Computed values

According to PBEsol+D3(BJ), MgAl2S4 (R-3m) has a volume per atom of 19.6 Å^3/atom. As measured, MgAl2S4 (Pnma) has a volume of 19.10 Å³/atom (diffraction). At the PBEsol level, ZrTi2Al2 (P4/mbm) shows a formation energy per atom of -0.32 eV atom⁻¹. According to rVV10, MoSSe (Cm, no. 8) (biaxial ε∥ = +2.25%, (100) plane) has a strain energy of 13.21 meV/atom and a mean in-plane stress σ∥ (positive = tensile) of 4.586 GPa. According to HSE06, KIrSe2 (R3m, no. 160) has a calculated lowest direct band-gap energy E_dir of 2.097 eV. According to PET-OMAD-S (machine-learned potential), Ga2S2Te (I41md, no. 109) (+3% uniaxial deformation along [100]) has a volume per atom of 25.5 Å^3/atom. At the PET-OMAD-S (machine-learned potential) level, TiMoN (P4/nmm) shows a lowest zone-centre optic mode frequency (negative when imaginary) of 164.9 cm^-1. According to MACE-MPA-0+D3(BJ) (machine-learned potential), TiNBr (R-3m) (-2% uniaxial strain along [11-20]) has a volume per atom of 16.7 Å^3/atom. In experiments on unstrained TiNBr (Pmmn), the volume is 18.26 Å³/atom (diffraction). According to SevenNet-l3i5 (machine-learned potential), Si5CGe4 (R3m, no. 160) (-2% uniaxial deformation along [0001]) has a strain energy of 3.535 meV/atom and a uniaxial normal stress (compression negative) of -2.870 GPa.